- TaAl (space group P4/mmm), +2% uniaxial strain along [001], other dimensions held: GGA-PBEsol (remark: without LO-TO splitting) highest-frequency Γ mode without LO–TO splitting 282 cm⁻¹
- rhombohedral N7 Ti4 Zr3 (space group R3m, #160): MACE-MPA-0 (machine-learned potential) (remark: without LO-TO splitting) highest-frequency Γ mode without LO–TO splitting 549 cm⁻¹
- AlNO4 (space group P21): GGA-PBEsol (remark: without LO-TO splitting) highest-frequency Γ mode without LO–TO splitting 1065 cm⁻¹
- cubic Hf2 Mo1 Ti1 (space group Fm-3m, #225): PET-OMat-S (machine-learned potential) (remark: without LO-TO splitting) highest-frequency Γ mode without LO–TO splitting 176 cm⁻¹
- tetragonal O2 Zr1 (space group P42/nmc, #137), at 6 GPa: GGA-PBE (remark: without LO-TO splitting) highest-frequency Γ mode without LO–TO splitting 646 cm⁻¹; vs lab value: O2 Zr1 (tetragonal, P42/nmc) at ambient pressure: highest zone-centre phonon 648 cm⁻¹ (powder, Raman spectroscopy)
- hexagonal O2 Ti1 (space group P6222, #180), on the lattice of GeO2: GGA-PBE (remark: without LO-TO splitting) highest-frequency Γ mode without LO–TO splitting 1082 cm⁻¹; vs lab value: unstrained O2 Ti1 (rutile, P42/mnm): highest zone-centre phonon 826 cm⁻¹ (B2g, highest Raman-active mode)
- cubic Co2 Ru1 Si1 (space group Fm-3m, #225), on the lattice of Co2MnSi: DFT-LDA (remark: without LO-TO splitting) highest-frequency Γ mode without LO–TO splitting 318 cm⁻¹
- 3C-SiC (space group F-43m, #216), +3% uniaxial strain along [110]: SevenNet-l3i5 (machine-learned potential) (remark: without LO-TO splitting) highest-frequency Γ mode without LO–TO splitting 692 cm⁻¹; vs lab value: unstrained SiC (3C (zinc blende), F-43m): highest zone-centre phonon 797.5 cm⁻¹ (292 K, FTIR reflectance)
- Cu1 O2 Pb1, sheet: GGA-PBE (remark: without LO-TO splitting) highest-frequency Γ mode without LO–TO splitting 497 cm⁻¹
- monoclinic Al2 Br1 Cl2 P1 (space group P2/m, #10): PET-OMat-S+D3(BJ) (machine-learned potential) (remark: without LO-TO splitting) highest-frequency Γ mode without LO–TO splitting 545 cm⁻¹
- trigonal C6 Ge1 Si5 (space group P3m1, #156), -1.5% biaxial strain in the (0001) plane: SevenNet-l3i5 (machine-learned potential) (remark: without LO-TO splitting) highest-frequency Γ mode without LO–TO splitting 884 cm⁻¹
- orthorhombic ordered Ga0.5Al0.5P0.5As0.5 (space group Pmm2, #25): GGA-PBEsol (remark: without LO-TO splitting) highest-frequency Γ mode without LO–TO splitting 431 cm⁻¹
- SiGe (space group Pmna), +3% shear strain between [100] and [010]: Tersoff (force field) (remark: without LO-TO splitting) highest-frequency Γ mode without LO–TO splitting 518 cm⁻¹; vs lab value: Si0.5Ge0.5 (diamond-type random alloy, Fd-3m): highest zone-centre phonon 490 cm⁻¹ (film, 300 K, Raman scattering)
- tetragonal K1 La1 O6 Ta2 (space group P4/mmm, #123): MACE-MPA-0 (machine-learned potential) (remark: without LO-TO splitting) highest-frequency Γ mode without LO–TO splitting 596 cm⁻¹
- trigonal C1 Nb2 (space group P-3m1, #164), -1% biaxial strain in the (0001) plane: GGA-PBE (remark: without LO-TO splitting) highest-frequency Γ mode without LO–TO splitting 618 cm⁻¹
- PtAg6CuAl8 (space group Pmmm): EAM (force field) (remark: doubtful: it relaxed to a cell whose proportions differ from the given one's by over 8%; without LO-TO splitting) highest-frequency Γ mode without LO–TO splitting 301 cm⁻¹
- trigonal ordered In0.5Ga0.5Sb (space group P3m1, #156), +1.5% shear strain between [11-20] and [1-100]: PET-MAD-S 1.6 (machine-learned potential) (remark: without LO-TO splitting) highest-frequency Γ mode without LO–TO splitting 205 cm⁻¹
- CdI2-type MgBr2: PBE+D3(BJ) (remark: without LO-TO splitting) highest-frequency Γ mode without LO–TO splitting 304 cm⁻¹
- tetragonal S1 Si1 Zr1 (space group P4/nmm, #129), +1% biaxial strain in the (001) plane: revPBE (remark: without LO-TO splitting) highest-frequency Γ mode without LO–TO splitting 333 cm⁻¹; vs lab value: unstrained S1 Si1 Zr1 (tetragonal PbFCl-type, P4/nmm): highest zone-centre phonon 347 cm⁻¹ (single crystal, 300 K, Raman spectroscopy)
- monoclinic Hf1 N1 Zr1 (space group Pm, #6): PET-OMat-S (machine-learned potential) (remark: without LO-TO splitting) highest-frequency Γ mode without LO–TO splitting 511 cm⁻¹
- tetragonal PbTiO3 (space group P4mm, #99), -1.5% biaxial strain in the (110) plane: GGA-PBEsol (remark: without LO-TO splitting) highest-frequency Γ mode without LO–TO splitting 633 cm⁻¹; vs lab value: unstrained PbTiO3 (tetragonal perovskite, P4mm): highest zone-centre phonon 626.8 cm⁻¹ (ceramic, 300 K, unpolarised Raman)
- O1-NiO2 (space group P-3m1, #164), -1.5% biaxial strain in the (0001) plane: r2SCAN+rVV10 (remark: without LO-TO splitting) highest-frequency Γ mode without LO–TO splitting 699 cm⁻¹
- rhombohedral Ag1 Co1 O2 (space group R-3m, #166): PBE+U (remark: without LO-TO splitting) highest-frequency Γ mode without LO–TO splitting 644 cm⁻¹
- β-NiGa, -2% biaxial strain in the (110) plane: SevenNet-0 (machine-learned potential) (remark: without LO-TO splitting) highest-frequency Γ mode without LO–TO splitting 232 cm⁻¹